Relaxed structures from a DFT study of Au on Ge's site in GeSe2 (I-42d)

They can include metastable forms and reference structures, such as a clean host or a free molecule. Learned potentials proposed many of the starting structures, and made any amorphous part.

A periodic cell (AuGe31Se64, charge +2, atomic moments summing to 0.7 μB), relaxed in r2SCAN+rVV10 with forces of up to 0.13 eV/Å left:
96
Lattice="0 -11.5864 -9.6418 -11.5864 0 -9.6418 11.5864 0 -9.6418" pbc="T T T"
Ge -0.191 -8.858 -26.399
Se -1.611 -10.172 -25.052
Ge 2.808 -8.704 -24.105
Se -4.459 -10.165 -22.757
Se 1.445 -10.107 -22.786
Se -1.518 -7.266 -22.795
Ge -2.895 -5.771 -21.585
Ge 2.954 -5.72 -21.583
Se 4.349 -10.123 -20.502
Se 1.412 -7.106 -20.492
Se -1.538 -10.203 -20.415
Se -4.308 -7.264 -20.419
Se -1.427 -4.258 -20.445
Se -7.544 -10.411 -20.319
Ge 5.846 -11.53 -19.322
Ge -5.833 -5.866 -19.272
Ge 0.02 -5.66 -19.196
Se 1.42 -10.114 -18.154
Se -4.452 -10.225 -18.085
Se 7.283 -10.084 -18.105
Se -7.309 -7.321 -18.12
Se -1.402 -7.16 -18.06
Se 4.379 -7.23 -18.107
Se -4.352 -4.403 -18.136
Se -0.701 -0.711 -18.058
Se 1.534 -4.237 -18.035
Se -10.568 -10.642 -17.845
Ge -5.891 -8.765 -16.897
Ge 0.009 -8.683 -16.903
Ge 5.814 -8.671 -16.889
Ge 5.78 -3.056 -16.813
Ge 0.213 -2.692 -16.793
Se -1.393 -4.153 -15.866
Se -1.513 -10.115 -15.795
Se 4.341 -10.148 -15.79
Se -10.226 -7.364 -15.778
Se -4.443 -7.267 -15.774
Se -7.234 -4.332 -15.823
Se -4.249 -1.43 -15.818
Se -7.374 -10.169 -15.68
Se 1.448 -7.3 -15.627
Se 7.169 -7.224 -15.593
Se 4.379 -4.49 -15.553
Se 1.654 -1.464 -15.404
Ge -2.968 -8.685 -14.583
Ge 2.914 -8.778 -14.497
Ge 8.733 -3.008 -14.464
Ge -2.869 -2.86 -14.521
Ge 8.533 -8.663 -14.309
Ge 2.995 -3.047 -14.28
Se -6.932 -1.371 -13.616
Se -4.501 -10.104 -13.471
Se 1.506 -10.353 -13.358
Se -1.485 -7.299 -13.355
Se -7.38 -7.037 -13.441
Se -4.303 -4.387 -13.408
Se 4.316 -7.407 -13.173
Se 1.459 -4.466 -13.173
Se 7.269 -4.333 -13.17
Se -1.487 -1.474 -13.194
Se 4.393 -1.515 -13.122
Se -10 -3.775 -12.959
Ge -8.497 -0.187 -12.326
Ge -3.066 -11.462 -12.207
Ge -2.901 -5.832 -12.137
Ge 2.843 -5.978 -11.982
Ge -2.972 -0.052 -11.996
Ge 2.913 -0.024 -12.012
Se -9.656 -2.125 -11.216
Se -1.47 -10.282 -10.99
Se -4.354 -7.295 -10.969
Se 7.284 -1.394 -10.876
Se 1.352 -7.424 -10.825
Se -1.475 -4.47 -10.832
Se 4.279 -4.478 -10.84
Se -7.08 -4.34 -10.842
Se -4.426 -1.537 -10.842
Se 1.447 -1.463 -10.828
Ge -5.696 -5.87 -9.651
Ge -0.091 -5.975 -9.625
Ge -5.865 -0.145 -9.589
Ge -0.024 -0.042 -9.635
Se 1.376 -4.486 -8.49
Se 4.406 -1.43 -8.523
Se -1.557 -7.426 -8.431
Se -4.306 -4.413 -8.407
Se -1.457 -1.508 -8.422
Se -7.268 -1.565 -8.317
Ge 5.858 -2.873 -7.351
Ge -0.004 -2.994 -7.286
Se 1.443 -1.436 -6.193
Se -4.316 -1.601 -6.052
Se -1.311 -4.436 -5.928
Ge 3.082 -2.701 -5.084
Se -1.535 -1.284 -3.785
Au -0.168 -0.831 -1.366

A periodic cell (AuGe15Se32, charge +1), relaxed in r2SCAN+rVV10 with forces of up to 0.12 eV/Å left:
48
Lattice="-11.5864 0 0 0 -11.5864 0 -5.7932 -5.7932 9.6418" pbc="T T T"
Ge -5.771 -11.602 0.029
Ge -5.827 -5.833 0.072
Se -1.521 -1.485 1.029
Se -10.101 -10.111 1.066
Se -1.453 -7.293 1.199
Se -10.175 -4.381 1.179
Se -4.365 -4.373 1.236
Se -4.327 -10.246 1.343
Se -7.234 -7.338 1.262
Se -7.22 -1.435 1.252
Ge -11.579 -8.781 2.342
Ge -11.659 -2.892 2.284
Ge -5.782 -2.896 2.441
Ge -5.772 -8.745 2.494
Se -10.162 -13.041 3.476
Se -4.305 -13.052 3.642
Se -13.006 -10.21 3.596
Se -10.139 -7.34 3.573
Se -7.223 -4.353 3.622
Se -13.057 -4.336 3.564
Se -7.246 -10.178 3.707
Se -4.303 -7.295 3.652
Ge -8.815 -2.962 4.717
Ge -14.394 -8.72 4.831
Ge -8.694 -8.717 4.875
Ge -14.476 -2.938 4.854
Se -10.294 -4.447 5.816
Se -13.028 -13.066 6.05
Se -10.139 -10.213 6.035
Se -12.934 -7.242 5.993
Se -7.282 -7.188 6.049
Se -7.359 -13.269 6.126
Se -4.291 -10.082 6.09
Se -4.314 -4.419 6.062
Ge -14.388 -5.828 7.249
Ge -8.803 -5.725 7.153
Ge -8.729 -11.657 7.271
Ge -14.482 -11.624 7.252
Se -12.94 -15.934 8.422
Se -15.96 -13.081 8.396
Se -7.215 -10.212 8.376
Se -7.639 -15.744 8.536
Se -10.171 -13.069 8.51
Se -13.069 -10.196 8.512
Se -10.077 -7.239 8.483
Se -15.643 -7.243 8.668
Au -5.892 -5.712 9.32
Ge -5.8 -11.646 9.626

A periodic cell (AuGe31Se64, charge +1), relaxed in r2SCAN+rVV10:
96
Lattice="0 -11.5864 -9.6418 -11.5864 0 -9.6418 11.5864 0 -9.6418" pbc="T T T"
Se -1.423 -10.14 -25.384
Ge -2.873 -8.722 -24.143
Se -4.311 -10.183 -22.95
Se 1.44 -10.119 -22.93
Se -1.449 -7.266 -22.931
Ge 2.879 -11.57 -21.726
Ge 2.901 -5.794 -21.686
Se -4.359 -7.234 -20.557
Se -7.237 -10.166 -20.503
Se -1.447 -10.168 -20.518
Se 4.327 -10.136 -20.509
Se 1.454 -7.259 -20.524
Se -1.418 -4.38 -20.543
Ge -0.001 -5.831 -19.318
Ge 5.783 -5.806 -19.257
Se -10.138 -10.07 -18.2
Se -7.251 -7.225 -18.156
Se -4.362 -4.343 -18.161
Se -1.467 -1.532 -18.193
Se -4.339 -10.116 -18.115
Se 1.426 -10.142 -18.089
Se -1.454 -7.268 -18.12
Se 4.337 -7.266 -18.072
Se 1.44 -4.406 -18.092
Se 7.181 -10.211 -18.018
Ge -5.815 -8.676 -16.952
Ge -0.017 -2.928 -16.952
Ge -0.029 -8.71 -16.888
Ge 5.818 -2.901 -16.853
Ge 5.758 -8.706 -16.839
Se -7.318 -10.109 -15.777
Se -1.494 -10.142 -15.692
Se 7.237 -7.278 -15.665
Se -10.145 -7.226 -15.704
Se -4.394 -7.234 -15.715
Se -7.215 -4.355 -15.699
Se -1.464 -4.372 -15.721
Se 4.337 -4.324 -15.672
Se -4.297 -1.487 -15.739
Se 1.407 -1.459 -15.746
Se 4.307 -10.151 -15.639
Se 1.392 -7.294 -15.629
Ge -8.712 -8.666 -14.491
Ge -2.962 -8.698 -14.516
Ge -8.652 -2.902 -14.493
Ge -2.883 -2.937 -14.485
Ge 2.866 -2.873 -14.511
Ge 2.833 -8.742 -14.43
Se -4.444 -10.124 -13.34
Se 4.286 -7.278 -13.264
Se -7.256 -7.223 -13.292
Se -4.338 -4.389 -13.289
Se 1.43 -4.318 -13.3
Se 7.279 -4.303 -13.265
Se -7.184 -1.473 -13.308
Se -1.444 -1.483 -13.292
Se 4.31 -1.409 -13.325
Se 1.435 -10.237 -13.2
Se -1.498 -7.327 -13.227
Se -10.108 -4.294 -13.225
Ge -2.989 -11.502 -12.063
Ge 2.863 -5.781 -12.101
Ge 8.696 -5.804 -12.1
Ge -2.878 -0.032 -12.083
Ge -2.913 -5.819 -12.04
Ge -8.641 -0.083 -12.047
Se 1.397 -7.213 -10.906
Se -1.474 -4.347 -10.876
Se 4.322 -4.34 -10.915
Se -4.331 -1.463 -10.869
Se 1.451 -1.44 -10.881
Se 7.215 -1.429 -10.865
Se -4.38 -7.252 -10.841
Se -7.227 -4.358 -10.84
Se -1.798 -10.008 -10.64
Se -9.851 -1.556 -10.628
Au -0.037 -11.575 -9.939
Ge -0.013 -5.768 -9.666
Ge 5.778 -5.784 -9.727
Ge -5.755 -0.001 -9.671
Ge 0.004 -0.01 -9.663
Ge 5.738 -0.016 -9.661
Se 1.442 -4.331 -8.471
Se -1.429 -1.456 -8.452
Se 4.317 -1.47 -8.452
Se -1.452 -7.194 -8.437
Se -4.35 -4.353 -8.432
Se -7.192 -1.399 -8.39
Ge 0.01 -8.674 -7.303
Ge 5.793 -2.911 -7.288
Ge 0.015 -2.89 -7.239
Se -1.415 -4.3 -5.982
Se 1.47 -1.459 -6.033
Se -4.326 -1.444 -6.018
Ge -2.854 -2.842 -4.793
Se -1.462 -1.341 -3.562

A periodic cell (AuGe15Se32, charge +1), relaxed in r2SCAN+rVV10 with forces of up to 0.16 eV/Å left:
48
Lattice="-11.5864 0 0 0 -11.5864 0 -5.7932 -5.7932 9.6418" pbc="T T T"
Ge -5.736 -11.561 0.029
Ge -5.814 -5.791 0.054
Se -10.025 -10.179 1.062
Se -10.195 -4.314 1.14
Se -1.563 -1.429 1.114
Se -1.424 -7.293 1.2
Se -4.317 -4.349 1.192
Se -4.279 -10.204 1.328
Se -7.2 -7.286 1.28
Se -7.164 -1.418 1.255
Ge -11.59 -8.837 2.324
Ge -11.681 -2.847 2.281
Ge -5.733 -2.895 2.419
Ge -5.721 -8.696 2.481
Se -10.153 -13.037 3.477
Se -10.107 -7.388 3.505
Se -7.215 -4.357 3.547
Se -13.093 -4.312 3.534
Se -4.36 -13.039 3.697
Se -13.004 -10.181 3.667
Se -7.152 -10.153 3.706
Se -4.275 -7.236 3.658
Ge -8.808 -2.989 4.659
Ge -14.472 -14.487 4.847
Ge -8.649 -8.732 4.846
Ge -14.426 -8.681 4.871
Se -10.319 -4.522 5.634
Se -10.107 -10.223 5.999
Se -7.375 -13.337 6.15
Se -13.024 -13.057 6.058
Se -4.301 -10.094 6.09
Se -7.294 -7.184 6.054
Se -4.297 -4.374 6.087
Se -13.009 -7.261 6.161
Ge -8.865 -5.713 7.073
Ge -8.731 -11.667 7.27
Ge -14.473 -11.601 7.26
Ge -14.377 -5.692 7.334
Se -12.83 -15.832 8.408
Se -7.777 -15.615 8.39
Se -15.932 -13.068 8.423
Se -7.228 -10.215 8.364
Se -10.097 -7.205 8.439
Se -10.201 -13.06 8.491
Se -13.053 -10.161 8.492
Se -15.617 -6.801 9.079
Au -6.146 -17.122 9.338
Ge -5.791 -11.627 9.617

A periodic cell (AuGe15Se32, charge -3), relaxed in r2SCAN+rVV10 with forces of up to 0.14 eV/Å left:
48
Lattice="-11.5864 0 0 0 -11.5864 0 -5.7932 -5.7932 9.6418" pbc="T T T"
Ge -5.761 -11.558 0.025
Ge -0.039 -5.81 0.022
Se -1.738 -1.569 1.119
Se -10.075 -10.037 1.172
Se -7.22 -7.276 1.184
Se -10.285 -4.292 1.222
Se -4.332 -4.324 1.166
Se -7.201 -1.464 1.201
Se -4.34 -10.178 1.34
Se -1.4 -7.227 1.31
Ge -11.861 -2.816 2.316
Ge -11.404 -8.702 2.384
Ge -5.772 -2.904 2.426
Ge -5.785 -8.671 2.462
Se -10.218 -13.008 3.393
Se -12.994 -10.107 3.54
Se -4.324 -7.236 3.646
Se -7.286 -4.331 3.564
Se -7.234 -10.054 3.716
Se -10.151 -7.159 3.746
Se -13.041 -4.369 3.724
Se -4.393 -13.122 3.773
Ge -8.809 -2.842 4.662
Ge -14.399 -8.696 4.792
Ge -8.678 -8.571 4.907
Ge -14.513 -3 4.939
Se -7.344 -12.95 5.826
Se -10.222 -4.309 5.847
Se -12.957 -7.202 5.891
Se -4.304 -10.131 5.984
Se -13.066 -13.043 6.065
Se -10.156 -10.079 6.053
Se -7.263 -7.194 6.201
Se -4.319 -4.4 6.235
Ge -14.511 -11.586 7.245
Ge -8.73 -11.596 7.177
Ge -8.683 -5.518 7.213
Ge -14.42 -5.937 7.318
Se -7.374 -15.646 8.334
Se -12.943 -15.951 8.393
Se -7.246 -10.197 8.375
Se -10.075 -7.088 8.401
Se -10.104 -13.05 8.465
Se -15.943 -13.034 8.457
Se -13.071 -10.149 8.477
Se -15.599 -7.391 8.607
Au -5.932 -5.899 9.322
Ge -11.578 -11.593 9.639

A periodic cell (AuGe15Se32, charge -3), relaxed in r2SCAN+rVV10 with forces of up to 0.10 eV/Å left:
48
Lattice="-11.5864 0 0 0 -11.5864 0 -5.7932 -5.7932 9.6418" pbc="T T T"
Ge -11.579 -5.789 0.04
Ge -5.772 -0.002 0
Se -9.961 -9.932 1.141
Se -7.24 -7.272 1.166
Se -10.245 -4.269 1.243
Se -4.347 -4.324 1.179
Se -7.207 -1.464 1.216
Se -1.666 -1.507 1.217
Se -4.362 -10.171 1.284
Se -1.362 -7.216 1.309
Ge -11.369 -8.697 2.383
Ge -5.8 -8.678 2.432
Ge -5.787 -2.913 2.44
Ge -11.823 -2.819 2.368
Se -10.178 -13.022 3.46
Se -12.977 -10.127 3.485
Se -4.311 -7.248 3.59
Se -7.273 -4.344 3.604
Se -7.214 -10.064 3.726
Se -13.025 -4.377 3.741
Se -4.391 -13.126 3.762
Se -10.139 -7.174 3.788
Ge -14.381 -8.71 4.731
Ge -8.777 -2.854 4.726
Ge -8.651 -8.587 4.929
Ge -14.508 -2.999 4.937
Se -7.302 -12.966 5.887
Se -4.284 -10.145 5.918
Se -12.964 -7.217 5.859
Se -10.186 -4.331 5.904
Se -13.045 -13.051 6.054
Se -10.124 -10.095 6.074
Se -7.236 -7.2 6.205
Se -4.327 -4.396 6.219
Ge -14.488 -11.571 7.207
Ge -8.692 -11.594 7.217
Ge -14.462 -5.99 7.283
Ge -8.651 -5.554 7.27
Se -13.001 -16.009 8.384
Se -7.352 -15.689 8.41
Se -15.913 -13.003 8.447
Se -7.214 -10.177 8.406
Se -10.085 -7.135 8.398
Se -10.078 -13.047 8.489
Se -13.054 -10.139 8.453
Se -15.656 -7.455 8.534
Au -5.789 -5.848 9.488
Ge -11.581 -11.593 9.632

A periodic cell (AuGe31Se64, charge -3), relaxed in r2SCAN+rVV10:
96
Lattice="0 -11.5864 -9.6418 -11.5864 0 -9.6418 11.5864 0 -9.6418" pbc="T T T"
Se -1.412 -10.134 -25.391
Ge -2.827 -8.729 -24.151
Se -4.308 -10.116 -22.896
Se 1.481 -10.108 -22.88
Se -1.446 -7.246 -22.904
Ge 2.914 -11.562 -21.691
Se -7.181 -10.193 -20.578
Se -1.464 -10.155 -20.485
Se -4.347 -7.213 -20.52
Se 1.434 -7.187 -20.505
Se -1.461 -4.326 -20.478
Se 4.317 -10.134 -20.427
Ge -5.811 -11.577 -19.272
Ge -0.003 -11.579 -19.281
Ge 5.803 -11.58 -19.266
Ge 5.792 -5.785 -19.258
Ge 0.007 -5.746 -19.265
Se -1.504 -1.51 -18.151
Se -10.074 -10.1 -18.146
Se -4.376 -10.133 -18.053
Se 1.422 -10.123 -18.072
Se -7.258 -7.256 -18.143
Se -1.442 -7.248 -18.121
Se -4.319 -4.309 -18.147
Se 7.23 -10.13 -18.042
Se 4.346 -7.215 -18.039
Se 1.377 -4.368 -17.958
Ge -11.388 -8.766 -16.932
Ge -5.827 -8.665 -16.888
Ge -0.024 -8.671 -16.867
Ge -5.751 -2.909 -16.883
Ge -0.185 -2.833 -16.927
Ge 5.771 -8.7 -16.84
Se -7.235 -4.369 -15.753
Se -1.473 -10.105 -15.67
Se 4.308 -10.128 -15.654
Se -4.346 -7.206 -15.749
Se 1.408 -1.451 -15.742
Se -7.26 -10.071 -15.646
Se 1.441 -7.287 -15.636
Se 7.231 -7.277 -15.626
Se 4.354 -4.299 -15.626
Se -4.321 -1.503 -15.635
Se -10.206 -7.202 -15.523
Se -1.377 -4.389 -15.515
Ge -2.97 -8.676 -14.495
Ge -8.616 -2.899 -14.503
Ge 2.831 -2.849 -14.502
Ge 2.809 -8.789 -14.374
Ge -8.69 -8.617 -14.439
Ge -2.889 -2.963 -14.438
Se -4.45 -10.175 -13.455
Se -7.147 -1.39 -13.462
Se -1.517 -7.228 -13.305
Se 4.29 -7.249 -13.295
Se -10.065 -4.358 -13.321
Se 1.453 -4.332 -13.251
Se 7.298 -4.325 -13.294
Se 4.311 -1.459 -13.254
Se -7.212 -7.246 -13.183
Se -4.368 -4.331 -13.179
Se -1.481 -1.469 -13.233
Se 1.426 -10.213 -13.04
Ge 2.884 -5.798 -12.059
Ge 8.713 -5.779 -12.069
Ge -2.972 -11.406 -12.025
Ge -8.664 -5.766 -12.039
Ge -2.92 -5.813 -12.033
Ge -8.634 -0.174 -12.027
Ge -2.915 -0.014 -12.047
Se -1.435 -4.397 -10.85
Se 4.353 -4.36 -10.868
Se 7.158 -1.384 -10.938
Se -4.336 -7.249 -10.785
Se 1.465 -7.25 -10.837
Se -7.256 -4.325 -10.789
Se -9.806 -1.656 -10.754
Se -4.331 -1.442 -10.794
Se 1.459 -1.415 -10.844
Se -1.803 -9.938 -10.727
Ge 0.001 -5.835 -9.616
Ge 5.801 -5.787 -9.646
Se 1.446 -4.324 -8.48
Se -4.354 -4.346 -8.404
Se -1.427 -1.45 -8.431
Se -7.238 -1.437 -8.399
Se 4.378 -1.438 -8.394
Se -1.366 -7.228 -8.323
Ge -5.78 -2.869 -7.2
Ge 0.019 -2.907 -7.231
Se -1.448 -4.291 -6.004
Se 1.465 -1.473 -6.03
Se -4.315 -1.442 -6.016
Ge -2.814 -2.787 -4.742
Se -1.44 -1.359 -3.399
Au -0.008 -0.004 -0.825

A periodic cell (AuGe15Se32, charge +2, atomic moments summing to 0.7 μB), relaxed in r2SCAN+rVV10 with forces of up to 0.16 eV/Å left:
48
Lattice="-11.5864 0 0 0 -11.5864 0 -5.7932 -5.7932 9.6418" pbc="T T T"
Au -0.231 -11.478 0.121
Se -10.215 -9.664 0.67
Se -7.106 -7.326 1.104
Se -1.613 -1.712 1.069
Se -4.097 -10.585 1.237
Se -10.142 -4.33 1.16
Se -4.335 -4.344 1.22
Se -1.464 -7.038 1.267
Se -7.219 -1.419 1.37
Ge -11.516 -8.5 2.332
Ge -5.631 -8.615 2.368
Ge -11.681 -2.972 2.363
Ge -5.789 -2.969 2.487
Se -12.859 -10.067 3.527
Se -10.222 -13.097 3.554
Se -7.082 -10.043 3.592
Se -4.175 -7.229 3.557
Se -10.009 -7.129 3.557
Se -7.287 -4.416 3.593
Se -4.385 -13.117 3.738
Se -13.08 -4.406 3.663
Ge -14.36 -8.707 4.811
Ge -8.55 -8.549 4.795
Ge -8.751 -2.948 4.764
Ge -14.47 -2.949 4.904
Se -9.987 -10.138 5.822
Se -7.267 -13.197 6.039
Se -4.263 -10.136 5.964
Se -10.272 -4.351 5.952
Se -13.002 -13.072 6.073
Se -13.033 -7.254 6.113
Se -4.334 -4.397 6.137
Se -7.236 -7.058 6.188
Ge -8.626 -11.583 7.131
Ge -14.439 -11.588 7.211
Ge -8.959 -5.8 7.267
Ge -14.5 -5.833 7.363
Se -16.066 -13.013 8.303
Se -10.154 -12.941 8.336
Se -7.191 -10.097 8.273
Se -10.236 -7.474 8.307
Se -12.874 -15.998 8.43
Se -13.101 -10.121 8.495
Se -15.814 -7.158 8.823
Se -8.185 -15.856 9.23
Ge -11.553 -11.523 9.599
Ge -5.814 -11.503 9.585
Ge -11.615 -6.037 9.558

A periodic cell (AuGe15Se32, charge +2, atomic moments summing to 0.7 μB), relaxed in r2SCAN+rVV10 with forces of up to 0.16 eV/Å left:
48
Lattice="-11.5864 0 0 0 -11.5864 0 -5.7932 -5.7932 9.6418" pbc="T T T"
Ge -5.614 -11.62 0.061
Ge -5.801 -5.857 0.05
Se -9.67 -0.599 0.101
Se -10.064 -9.743 0.414
Se -1.678 -1.544 0.979
Se -10.207 -4.244 1.084
Se -1.413 -7.263 1.192
Se -4.312 -4.418 1.191
Se -7.165 -7.337 1.295
Se -7.042 -1.419 1.342
Se -4.187 -10.243 1.375
Ge -11.757 -2.866 2.263
Ge -11.49 -8.659 2.366
Ge -5.702 -8.762 2.485
Ge -5.7 -3.018 2.483
Se -10.284 -13.037 3.504
Se -13.104 -4.394 3.524
Se -7.313 -4.399 3.508
Se -12.878 -10.152 3.572
Se -7.254 -10.176 3.628
Se -10.093 -7.249 3.606
Se -4.276 -7.298 3.696
Se -4.347 -13.169 3.786
Ge -8.821 -2.954 4.644
Ge -14.365 -8.726 4.851
Ge -8.634 -8.698 4.852
Ge -14.454 -3.031 4.909
Se -10.31 -4.489 5.669
Se -10.133 -10.173 5.976
Se -4.227 -10.221 5.975
Se -7.251 -7.159 6.046
Se -7.386 -13.264 6.059
Se -12.995 -13.197 6.128
Se -4.265 -4.514 6.2
Se -12.987 -7.384 6.272
Ge -8.871 -5.751 7.07
Ge -14.433 -11.682 7.239
Ge -8.752 -11.651 7.203
Ge -14.296 -5.787 7.452
Se -16.13 -13.033 8.296
Se -7.286 -10.168 8.308
Se -12.69 -15.912 8.399
Se -10.179 -13.076 8.443
Se -10.091 -7.294 8.402
Se -7.899 -15.693 8.493
Se -13.097 -10.24 8.542
Au -6.195 -17.13 9.513
Ge -5.853 -11.526 9.592

A periodic cell (AuGe15Se32, charge +3), relaxed in HSE06:
48
Lattice="-11.5864 0 0 0 -11.5864 0 -5.7932 -5.7932 9.6418" pbc="T T T"
Ge -5.813 -11.585 0.067
Ge -11.583 -5.794 0.191
Ge -5.796 -5.792 0.2
Se -10.775 -10.873 1.1
Se -1.406 -7.38 1.234
Se -0.951 -0.853 1.22
Se -4.357 -10.178 1.256
Se -7.238 -7.309 1.316
Se -10.173 -4.253 1.279
Se -4.369 -4.271 1.316
Se -7.272 -1.413 1.254
Ge -11.705 -9.032 2.368
Ge -11.485 -2.629 2.422
Ge -5.727 -8.702 2.491
Ge -5.857 -2.844 2.481
Se -10.065 -7.701 3.394
Se -13.12 -3.958 3.449
Se -4.334 -7.114 3.57
Se -7.186 -4.45 3.604
Se -9.926 -12.99 3.717
Se -13.276 -10.23 3.684
Se -4.58 -12.921 3.791
Se -6.941 -10.204 3.86
Ge -14.319 -8.396 4.691
Ge -8.82 -3.192 4.703
Ge -2.946 -14.244 4.836
Ge -8.639 -8.913 4.848
Se -12.653 -7.074 5.653
Se -10.491 -4.483 5.676
Se -4.144 -4.42 5.92
Se -7.458 -7.164 5.958
Se -13.177 -12.748 6.075
Se -10 -10.444 6.053
Se -7.359 -13.831 6.525
Se -4.208 -9.301 6.503
Ge -14.12 -5.816 6.948
Ge -9.042 -5.745 6.995
Ge -8.7 -11.769 7.5
Ge -14.467 -11.366 7.489
Au -5.747 -5.698 7.963
Se -7.642 -15.604 8.12
Se -15.541 -7.499 8.093
Se -13.142 -16 8.536
Se -15.924 -12.89 8.492
Se -7.219 -10.254 8.494
Se -12.901 -10.058 8.615
Se -10.029 -7.158 8.567
Se -10.213 -13.103 8.661

A periodic cell (AuGe15Se32, charge +2, net moment 1 μB), relaxed in HSE06 with forces of up to 0.12 eV/Å left:
48
Lattice="-11.5864 0 0 0 -11.5864 0 -5.7932 -5.7932 9.6418" pbc="T T T"
Ge -5.865 -11.59 0.046
Ge -5.751 -5.817 0.197
Ge -11.604 -5.746 0.168
Se -10.871 -10.997 0.964
Se -4.4 -10.134 1.177
Se -1.393 -7.426 1.155
Se -1.045 -0.975 1.225
Se -7.244 -7.262 1.337
Se -10.147 -4.294 1.337
Se -7.292 -1.398 1.296
Se -4.391 -4.27 1.351
Ge -11.68 -9.067 2.279
Ge -5.777 -8.727 2.483
Ge -5.856 -2.815 2.516
Ge -11.49 -2.681 2.471
Se -10.025 -7.72 3.285
Se -13.081 -4.064 3.493
Se -13.234 -10.265 3.621
Se -4.349 -7.154 3.56
Se -10.078 -12.893 3.745
Se -4.398 -12.919 3.67
Se -7.256 -4.254 3.748
Se -6.957 -10.236 3.877
Ge -14.278 -8.426 4.611
Ge -2.931 -14.34 4.832
Ge -8.642 -8.893 4.832
Ge -8.744 -14.429 4.923
Se -12.654 -7.045 5.572
Se -7.499 -7.045 5.867
Se -10.372 -4.251 5.906
Se -4.218 -4.427 5.951
Se -13.118 -12.845 6.055
Se -7.298 -13.088 6.237
Se -10.109 -10.163 6.153
Se -4.114 -9.457 6.417
Ge -14.177 -5.865 6.902
Ge -8.999 -5.682 7.153
Ge -8.695 -11.581 7.413
Ge -14.411 -11.46 7.454
Se -15.375 -7.751 8.042
Au -5.817 -6.349 8.005
Se -7.342 -16.008 8.215
Se -15.982 -12.87 8.447
Se -10.251 -7.211 8.439
Se -13.269 -16.056 8.539
Se -10.107 -13.024 8.622
Se -12.894 -10.108 8.606
Se -7.264 -10.115 8.616

A periodic cell (AuGe15Se32, charge +1), relaxed in HSE06 with forces of up to 0.11 eV/Å left:
48
Lattice="-11.5864 0 0 0 -11.5864 0 -5.7932 -5.7932 9.6418" pbc="T T T"
Se -4.357 -4.407 1.033
Se -7.282 -7.242 1.079
Se -10.215 -10.079 1.235
Se -4.376 -10.077 1.196
Se -1.516 -7.169 1.216
Se -10.393 -4.166 1.208
Se -7.139 -1.344 1.28
Se -2.041 -1.729 1.663
Ge -5.72 -2.94 2.239
Ge -5.89 -8.676 2.333
Ge -11.636 -8.604 2.396
Ge -11.833 -3.027 2.686
Se -3.759 -13.265 3.296
Se -7.479 -10.014 3.482
Se -10.255 -13.093 3.605
Se -13.056 -10.091 3.557
Se -4.448 -7.295 3.594
Se -10.204 -7.134 3.588
Se -7.064 -4.228 3.665
Se -12.902 -4.618 4.026
Ge -8.662 -14.413 4.779
Ge -2.985 -8.746 4.754
Ge -8.747 -8.527 4.824
Ge -14.336 -3.132 5.082
Se -7.256 -12.905 5.91
Se -4.431 -10.211 5.923
Se -13.075 -7.349 5.926
Se -10.156 -10.021 5.991
Se -7.228 -7.158 6.034
Se -10.012 -4.315 6.007
Se -13.072 -13.036 6.122
Se -4.357 -4.434 6.176
Ge -8.697 -11.475 7.14
Ge -14.589 -11.572 7.221
Ge -14.43 -5.961 7.26
Ge -8.604 -5.696 7.314
Se -10.106 -12.967 8.307
Se -13.067 -15.998 8.405
Se -13.095 -10.157 8.378
Se -7.253 -10.082 8.387
Se -10.157 -7.181 8.352
Se -16 -12.976 8.479
Se -15.646 -7.428 8.634
Se -7.452 -15.815 8.735
Au -5.567 -5.683 9.21
Ge -11.635 -11.622 9.516
Ge -11.534 -17.33 9.59
Ge -5.888 -11.536 9.635

A periodic cell (AuGe15Se32, charge -2, net moment 1 μB), relaxed in HSE06 with forces of up to 0.10 eV/Å left:
48
Lattice="-11.5864 0 0 0 -11.5864 0 -5.7932 -5.7932 9.6418" pbc="T T T"
Ge -5.784 -11.578 0.034
Se -10 -9.892 1.018
Se -1.604 -1.621 1.073
Se -7.214 -7.25 1.187
Se -1.392 -7.214 1.226
Se -10.218 -4.341 1.216
Se -4.365 -4.338 1.199
Se -4.364 -10.145 1.272
Se -7.19 -1.442 1.272
Ge -11.436 -8.683 2.31
Ge -11.767 -2.891 2.318
Ge -5.798 -8.68 2.435
Ge -5.776 -2.906 2.452
Se -10.198 -13.078 3.465
Se -12.974 -10.088 3.486
Se -4.314 -7.253 3.589
Se -7.261 -4.325 3.612
Se -4.343 -13.12 3.721
Se -7.245 -10.039 3.711
Se -10.171 -7.206 3.698
Se -13.008 -4.37 3.719
Ge -14.384 -8.68 4.737
Ge -8.784 -2.887 4.736
Ge -8.699 -8.593 4.889
Ge -14.483 -2.985 4.907
Se -7.337 -13.022 5.921
Se -4.244 -10.123 5.931
Se -12.975 -7.218 5.912
Se -10.17 -4.365 5.923
Se -13.052 -13.051 6.045
Se -10.125 -10.106 6.044
Se -7.293 -7.176 6.137
Se -4.268 -4.417 6.181
Ge -14.477 -11.569 7.207
Ge -8.696 -11.584 7.2
Ge -14.436 -5.961 7.324
Ge -8.694 -5.621 7.306
Se -12.999 -15.987 8.418
Se -15.915 -12.997 8.403
Se -7.218 -10.169 8.368
Se -13.04 -10.146 8.445
Se -10.145 -7.155 8.419
Se -10.108 -13.004 8.462
Se -7.451 -15.761 8.559
Se -15.652 -7.401 8.616
Ge -11.585 -11.578 9.637
Ge -5.794 -11.586 9.618
Au -5.778 -5.808 9.555
